{"compound": "orthorhombic SnGeSe₂", "space_group": "Pmn2₁", "system": "-1.5% biaxial strain parallel to (010)", "method": "rev-vdW-DF2", "atomic volume [A^3/atom]": 24.7}
{"compound": "orthorhombic SnTi₂SiO₈", "space_group": "Cmm2", "method": "PBEsol", "density [g/cc]": 5.063, "mean nearest-neighbour (NN) spacing [angstrom]": 1.869, "lattice parameter a [angstrom]": 6.407, "b lattice parameter [angstrom]": 6.408, "c-axis lattice parameter [angstrom]": 5.919, "average distance from the Ti site to its 6 nearest neighbors [angstrom]": 1.960}
{"compound": "B2 YRh", "space_group": "Pm3̄m", "method": "PET-OMat-S (machine-learned potential)", "longitudinal sound velocity vl (polycrystalline) [km/s]": 4.571, "transverse sound velocity vt of the polycrystalline aggregate [km/s]": 2.352, "θD from elastic constants [K]": 287.9}
{"compound": "monoclinic Ga₃AlO₆", "space_group": "Cm", "method": "PBE", "average electron effective mass [m0]": 0.26}
{"compound": "monoclinic Ca₄GeN₄", "space_group": "P2₁/c", "system": "-1.5% biaxial strain parallel to (010)", "method": "r2SCAN", "average electron effective mass [m0]": 0.39}
{"compound": "rutile-type silicon dioxide", "method": "GW (G0W0@PBE)", "calculated lowest direct bandgap [eV]": 7.501, "experimental value": "optical gap 8.75 eV (single crystal, 290 K, optical absorption threshold)"}
{"compound": "w-indium(III) nitride", "system": "+1.5% biaxial strain parallel to (101̄0)", "method": "PBEsol", "wavenumber of the lowest-lying optical phonon at the Brillouin zone centre (negative if imaginary) [cm-1]": 82.16}
{"compound": "monoclinic SnSiO₄", "space_group": "P2₁/c", "method": "PET-OMat-S (machine-learned potential)", "atomic volume [A^3/atom]": 9.4}
{"compound": "orthorhombic yttrium orthoniobate", "space_group": "Cmmm", "system": "under 6 GPa", "method": "MACE-MPA-0 (machine-learned potential)", "atomic volume [A^3/atom]": 13.3, "experimental value": "YNbO4 (C2/c) at ambient pressure: volume 12.22 Å³/atom (diffraction)"}
{"compound": "rhombohedral In₂PSb", "space_group": "R3̄m", "system": "+3% biaxial strain parallel to (0001)", "method": "PBEsol", "atomic volume [A^3/atom]": 24.3}
{"compound": "WMo2Re2S10", "system": "sheet, +2.4% biaxial strain in its plane", "method": "PBE", "conduction band minimum below the vacuum level [eV]": 4.42}
{"compound": "hexagonal Pt₆GeSi₂", "space_group": "P6̄", "system": "+1.5% biaxial strain parallel to (0001)", "method": "r2SCAN", "ε⊥ (normal to the (0001) plane) [%]": -2.327}
{"compound": "tetragonal PbSi₄C₃Ge₂", "space_group": "I4̄m2", "method": "MACE-MPA-0 (machine-learned potential)", "remark": "doubtful: it relaxed to a cell whose proportions differ from the given one's by over 8%", "bulk modulus [GPa]": 110}
{"compound": "tetragonal InVSi₂S₂", "space_group": "P4mm", "method": "PBE", "magnetic moment per atom [μB/atom]": 0.11}
{"compound": "hexagonal Bi₂InGaO₆", "space_group": "P6̄m2", "system": "under 3 GPa", "method": "PBEsol", "dilatation ΔV/V [%]": -1.925}
{"compound": "orthorhombic Mo₃Fe₃Ge₂", "space_group": "Pmmm", "system": "uniaxial strain ε = -3% along [100]", "method": "PBE", "lattice parameter a [angstrom]": 3.239, "b lattice parameter [angstrom]": 4.122, "c-axis lattice parameter [angstrom]": 8.265, "density [g/cc]": 9.038, "mean nearest-neighbour (NN) spacing [angstrom]": 2.598, "minimum first-shell distance around Mo [angstrom]": 2.582}
{"compound": "tetragonal Ru₄AsP", "space_group": "P4mm", "method": "r2SCAN", "electronic DOS in a window of about ±0.2 eV centered on the Fermi energy [states/eV per atom]": 0.991}
{"compound": "GeSi2O6", "space_group": "C222", "method": "HSE06@PBE", "calculated lowest direct bandgap [eV]": 6.623}
{"compound": "monoclinic IrPt₃Si₄", "space_group": "Pm", "method": "LDA", "electronic DOS in a window of about ±0.2 eV centered on the Fermi energy [states/eV per atom]": 0.232}
{"compound": "monoclinic In₂GaN₃", "space_group": "Cm", "system": "uniaxial strain ε = -2.4% along [001]", "method": "PBE", "atomic volume [A^3/atom]": 14.4}
{"compound": "monoclinic SnSi₂Ge₃", "space_group": "Cc", "method": "PET-MAD-S 1.6 (machine-learned potential)", "atomic volume [A^3/atom]": 23.6}
{"compound": "cubic Bi₃AlN₄", "space_group": "P4̄3m", "method": "revPBE", "electronic DOS in a window of about ±0.2 eV centered on the Fermi energy [states/eV per atom]": 0.366}
{"compound": "trigonal Sn₃Se₄Te₂", "space_group": "P3̄m1", "system": "-1% biaxial strain parallel to (0001)", "method": "PBE+D3(BJ)", "ε⊥ (normal to the (0001) plane) [%]": 1.165}
{"compound": "HgZnTe2", "space_group": "R3m", "system": "+2.4% biaxial strain in the (11-20) plane", "method": "PBE", "wavenumber of the lowest-lying optical phonon at the Brillouin zone centre (negative if imaginary) [cm-1]": 30.46}
{"compound": "W2Nb2Se7Te", "space_group": "Pm", "system": "+3% biaxial strain in the (001) plane", "method": "r²SCAN+D3(BJ)", "electronic DOS in a window of about ±0.4 eV centered on the Fermi energy [states/eV per atom]": 0.417, "strain energy per atom [meV atom⁻¹]": 22.95, "average in-plane stress (tensile positive) [GPa]": 5.475}
{"compound": "WO3", "space_group": "P4/nmm", "system": "-1% biaxial strain in the (001) plane", "method": "PBE", "strain energy per atom [meV atom⁻¹]": 3.666, "average in-plane stress (tensile positive) [GPa]": -4.237}
{"compound": "hexagonal close-packed iridium", "system": "-1% biaxial strain parallel to (0001)", "method": "GFN1-xTB (tight binding)", "atomic volume [A^3/atom]": 15.2, "experimental value": "unstrained Ir (Fm-3m): volume 14.15 Å³/atom (diffraction)"}
{"compound": "ScTaP2", "space_group": "P-3m1", "system": "+3% biaxial strain in the (0001) plane, other dimensions held", "method": "PET-MAD-S 1.6 (machine-learned potential)", "strain energy per atom [meV atom⁻¹]": 28.23, "average in-plane stress (tensile positive) [GPa]": 8.302}
{"compound": "tetragonal NaAgCl₂", "space_group": "P4/mmm", "method": "PBE", "bulk modulus [GPa]": 33}
{"compound": "tetragonal KLaIrO₄", "space_group": "I4mm", "method": "SevenNet-l3i5 (machine-learned potential)", "bulk modulus [GPa]": 122}
{"compound": "hexagonal WV₂ReS₈", "space_group": "P6̄m2", "method": "PBE+D3(BJ)", "electronic DOS in a window of about ±0.4 eV centered on the Fermi energy [states/eV per atom]": 0.500, "spin polarisation in the vicinity of the Fermi level [%]": -6.07, "max. atomic spin moment ms [μ_B]": 0.474}
{"compound": "monoclinic CsNa₃S₂", "space_group": "C2/m", "method": "PBEsol", "atomic volume [A^3/atom]": 28.4}